First-principles data

Compound	Symmetry	Case	Functional	Remark	Cell volume per atom [Å³ per atom]	observed
Ge2HfNbO6	P4/mmm	-	DFT (PBE)	-	13.3	-
NbSiC2	R3m	-	PET-OMAD-S (machine-learned potential)	-	12.2	-
Ni9Fe2Mn	P4/mmm	-	DFT (PBEsol)	-	10.7	-
Hf2CSi	R-3m	(0001) in-plane biaxial strain of +2%	SevenNet-0 (machine-learned potential)	-	16.1	-
Mn2NiZn	P4/mmm	+2% uniaxial strain along [100]	DFT (PBE)	-	13.2	-
R-phase FeBiO3	-	-	rSCAN	not the ground state	12.6	volume = 12.46 Å³/atom (298 K, diffraction)
Hf2GeSiO8	I-4	(110) in-plane biaxial strain of +1.5%	DFT (PBE)	-	10.4	-
WSSe	P3m1	+2.4% biaxial strain in the (0001) plane	GFN1-xTB (tight binding)	-	18.6	-
ZrSe2	P-3m1	+2% uniaxial strain along [1-100]	DFT-LDA	-	23.9	-
Ba3Ti2SnO9	Cmm2	+1.2% uniaxial strain along [010]	DFT (PBEsol)	-	13.3	-
Sc2InAlN4	P3m1	-	DFT (PBE)	-	13.9	-
infinite-layer CoCaO2	P4/mmm	ε_[100] = +1%, uniaxial	rigid-ion Morse (force field)	-	12.2	-